Simulation summary

Calculations on KNbO3 in P4mm with HSE06@PBE yield a calculated band gap E_g of 3.51 eV.
With GW (G₀W₀@LDA), we obtain for rocksalt lithium chloride a calculated band gap E_g of 9.20 eV. In the lab, LiCl (Fm-3m) shows an optical gap of 8.6 eV (lowest absorption peak).